compound	symmetry	measured	theory	bulk modulus B [GPa]
zinc monoselenide (ZnSe)	P4/nmm, tetragonal	ZnSe (zincblende, F-43m): bulk modulus 62.4 GPa	r2SCAN+D3(BJ)	28
gallium aluminum selenide GaAlSe3	Cm, monoclinic	-	MACE-MPA-0 (machine-learned potential)	51
WNbRh3Al7 intermetallic	P312, trigonal	-	PET-OMAD-S (machine-learned potential)	153
antiperovskite Sr3PbO	-	-	LDA	52
SnGe2Se3	P3m1	-	LDA	51
PbSnMoO6	P312	-	SevenNet-0 (machine-learned potential)	77
Cr3Fe3Bi2 intermetallic	P-6m2, hexagonal	-	MACE-MPA-0 (machine-learned potential)	38
manganese zinc sulfide MnZnS2	Cm, monoclinic	-	MACE-MPA-0 (machine-learned potential)	55
Ge3SSe2	Immm, orthorhombic	-	PBEsol	70
titanium orthosilicate (TiSiO4)	F-43m, cubic	-	PBEsol	116
perovskite barium metastannate	-	bulk modulus 176 GPa (cubic perovskite, powder, 300 K, high-pressure synchrotron x-ray diffraction)	rigid-ion Morse (force field)	154
Tl2Ga2SeTe3	Cmcm, orthorhombic	-	PET-OMAD-S (machine-learned potential)	27
Ca6AuSiN2	Fm-3m	-	r2SCAN	61
B4PAs2Sb	Pmm2, orthorhombic	-	GFN1-xTB (tight binding)	150
titanium platinum nickel silicide TiPt2NiSi4	Pm, monoclinic	-	PET-OMat-S (machine-learned potential)	151
Y2ScInN4	Pmmm	-	PET-MAD-S 1.6 (machine-learned potential)	171